Simulation summary

Nb$_3$WO$_8$ in C2/m, No. 12, ε_[010] = +0.75%, uniaxial by SevenNet-0 (machine-learned potential) (remark: doubtful: it relaxed to a cell whose proportions differ from the given one's by over 8%) => cell volume per atom 12 Å3/atom
CuAu-ordered InGaSb2 in P-4m2 by r2SCAN meta-GGA => cell volume per atom 32 Å3/atom
Pb2SSe in P4/nmm by DFT-LDA => cell volume per atom 26 Å3/atom
Si$_2$CSn in Pmm2, No. 25, under 6 GPa pressure by PET-OMAD-S (machine-learned potential) => cell volume per atom 16 Å3/atom
BaSr$_2$Ta$_3$O$_9$ in P4/mmm, No. 123 by DFT (PBE) => cell volume per atom 14 Å3/atom
P$_4$Te$_3$ in R$\bar{3}$m, No. 166 by DFT-LDA => cell volume per atom 21 Å3/atom
hexagonal diamond Sn by GFN1-xTB (tight binding) => cell volume per atom 35 Å3/atom; vs measured: Sn (I41/amd): volume = 27.05 Å³/atom (diffraction)
LaAlSi in I41md by revTPSS => cell volume per atom 22 Å3/atom
BaY$_2$Ni$_2$O$_7$ in I4/mmm, No. 139 by PBE+U => cell volume per atom 12 Å3/atom
Pb$_2$FeNbO$_6$ in Pmm2, No. 25, (100)-layered antiferromagnetic order by DFT (PBEsol) => cell volume per atom 13 Å3/atom
SrZn$_2$N$_2$ in P$\bar{3}$m1, No. 164 by DFT (PBE) => cell volume per atom 14 Å3/atom
LiScSTe in Pmm2, No. 25, under biaxial strain of -1% in the (001) plane by DFT (PBEsol) => cell volume per atom 21 Å3/atom
In$_2$Bi in P6$_3$/mmc, No. 194 by PET-OMAD-S (machine-learned potential) => cell volume per atom 28 Å3/atom
Cu5CdVO6 in Cc by PBE+U => cell volume per atom 12 Å3/atom
AuScAg$_2$ in Fm$\bar{3}$m, No. 225 by r2SCAN meta-GGA => cell volume per atom 18 Å3/atom
beta-Ga$_2$O$_3$, ε_[010] = +2%, uniaxial by SevenNet-0+D3(BJ) (machine-learned potential) => cell volume per atom 11 Å3/atom; vs measured: unstrained Ga2O3 (C2/m): volume = 10.44 Å³/atom (273 K, diffraction)